## SiGeS4 (space group No. 164), 2 + 2 superlattice
SCAN results
remark: doubtful: it includes the strain energy of another functional's geometry
enthalpy of formation: -0.45 eV atom⁻¹

## intermetallic Sc2IrNi (space group No. 225)
DFT-r2SCAN results
enthalpy of formation: -0.84 eV atom⁻¹

## intermetallic MnCo2Al (space group No. 225)
DFT-PBEsol results
enthalpy of formation: -0.36 eV atom⁻¹
observed: MnCo2Al (alloy, Pm-3m): formation enthalpy = -110.4 kJ/mol (298 K, high-temperature direct synthesis calorimetry)

## A15 V3Pd (space group Pm-3n)
GAM results
enthalpy of formation: 0.00 eV atom⁻¹